cubic silver orthomolybdate by HSE06 -> calculated minimum vertical gap between the valence and conduction bands 3.60 eV; vs experimental value: optical gap = 3.38 eV (the highest of five samples, the lowest being 3.30 eV, at an unstated temperature, by diffuse reflectance, on a powder)
Cd2CaSi2I6F8 [P-3] by HSE06 -> calculated minimum vertical gap between the valence and conduction bands 3.93 eV, calculated Eg^SOC 3.53 eV
MgSeO4·2H2O [I-43d] by HSE06 -> calculated minimum vertical gap between the valence and conduction bands 6.09 eV
AcCs2F5 [Cmcm] by PBE0 -> calculated minimum vertical gap between the valence and conduction bands 8.28 eV, calculated Eg^SOC 8.10 eV, ρ 5.43 g/cc, formation energy with respect to competing phases 56 meV/atom